First-principles data

Crystal	Space group	Case	Theory	Remark	Result	lab value
NbSnPtS₆	P3m1	under 4 GPa	r2SCAN+rVV10	-	density of states within about 0.2 eV of the Fermi level 0.253 states/eV per atom	-
WMoRuCo	Pmm2	-	DFT (r2SCAN)	-	density of states within about 0.2 eV of the Fermi level 1.015 states/eV per atom; mean Fermi velocity 3.625 10⁵ m/s	-
Ti₂MnFeNi₂Al₂	P-4m2	-	DFT (PBEsol)	-	density of states within about 0.2 eV of the Fermi level 0.547 states/eV per atom; spin polarisation near the Fermi level 12.04 %; largest spin moment on one atom 0.498 μB; magnetocrystalline anisotropy (positive for an easy axis) -0.001 meV/atom; magnetocrystalline anisotropy per volume (positive for an easy axis) -0.010 MJ/m³; orbital moment of the most magnetic element 0.011 μB	-
Sn₃Ge	I-42d	with the lattice vectors of InSn₃	AM05	-	density of states within about 0.2 eV of the Fermi level 0.519 states/eV per atom	-
V2Mn3CoSn2	R3m	-	optB88-vdW	doubtful: the average over energy may be far from the value at the Fermi level itself, and can even change the other way	density of states within about 0.2 eV of the Fermi level 0.448 states/eV per atom	-
YHfFe₂CGe₂	Cm	under 5 GPa	DFT-LDA	-	density of states within about 0.2 eV of the Fermi level 0.509 states/eV per atom	-
Ni3Si	Pm-3m	-2% biaxial strain in the (110) plane	DFT (r2SCAN)	-	density of states within about 0.2 eV of the Fermi level 0.528 states/eV per atom; mean Fermi velocity 1.632 10⁵ m/s; energy relative to the unstrained cell 12.30 meV/atom; mean in-plane stress, positive in tension -9.654 GPa	-
Au₄In₃Sb₃	P3m1	+1% (0001) biaxial strain	OFR2	-	density of states within about 0.2 eV of the Fermi level 0.375 states/eV per atom	-
SrIrNi	Imma	-0.8% uniaxial strain along [100]	DFT-LDA	-	density of states within about 0.2 eV of the Fermi level 0.723 states/eV per atom	-
CsCuAs	C2/m	-1.5% biaxial strain parallel to (100), zero out-of-plane strain	r2SCAN+D3(BJ)	-	density of states within about 0.2 eV of the Fermi level 0.601 states/eV per atom	-
PtNb₂Se₆	C2/m	-	DFT-LDA	-	density of states within about 0.2 eV of the Fermi level 0.205 states/eV per atom	-
IrNi₃Ag₄	R3m	-	DFT (r2SCAN)	-	density of states within about 0.2 eV of the Fermi level 0.746 states/eV per atom; spin polarisation near the Fermi level -52.84 %; largest spin moment on one atom 0.823 μB	-
yttrium hypocarbide electride	R-3m	[0001]–[11-20] shear strain: +3.6%	DFT (r2SCAN)	-	density of states within about 0.2 eV of the Fermi level 0.756 states/eV per atom; mean Fermi velocity 2.255 10⁵ m/s; energy relative to the unstrained cell 1.392 meV/atom; shear stress 0.521 GPa	-
CsCoO2	Fd-3m	-	DFT-LDA	-	density of states within about 0.2 eV of the Fermi level 0.620 states/eV per atom; spin polarisation near the Fermi level -63.97 %; largest spin moment on one atom 1.311 μB	CsCoO2 (Cmce): ordered moment = 2.628 μB (for Co, 300 K, neutron powder diffraction)
Sc₂FeAlC	P4/mmm	under 12 GPa	hybrid DFT (HSE06)	-	density of states within about 0.2 eV of the Fermi level 0.293 states/eV per atom	-
Nb₂C (niobium subcarbide)	P-3m1	-	DFT (r2SCAN)	-	density of states within about 0.2 eV of the Fermi level 0.326 states/eV per atom	-
Ta₇Mo	I4/mmm	+1% (001) biaxial strain	DFT-LDA	-	density of states within about 0.2 eV of the Fermi level 1.220 states/eV per atom	-
Zr₂NbWN₄	C2/m	-	DFT (PBEsol)	-	density of states within about 0.2 eV of the Fermi level 0.337 states/eV per atom	-
Fe₂S₃ (iron sesquisulfide)	R-3c	-	DFT-LDA	-	density of states within about 0.2 eV of the Fermi level 0.646 states/eV per atom	-
SmMn₂Sn₂	I4/mmm	-	DFT (r2SCAN)	not the ground state	density of states within about 0.2 eV of the Fermi level 1.281 states/eV per atom; spin polarisation near the Fermi level 71.21 %; largest spin moment on one atom 5.347 μB	-
Hf₂OsPdP₂	P-4m2	-	MS1	-	density of states within about 0.2 eV of the Fermi level 0.017 states/eV per atom	-
Ga2Al2N3P	R3m	+0.5% biaxial strain in the (0001) plane	DFT (PBEsol)	-	density of states within about 0.2 eV of the Fermi level 0.108 states/eV per atom; energy relative to the unstrained cell 0.397 meV/atom; mean in-plane stress, positive in tension 1.196 GPa	-
CdGe₂	R-3m	-	DFT-LDA	-	density of states within about 0.2 eV of the Fermi level 0.339 states/eV per atom; mean Fermi velocity 9.904 10⁵ m/s	-
V5Ge	P-62m	-	DFT-LDA	-	density of states within about 0.2 eV of the Fermi level 1.187 states/eV per atom	-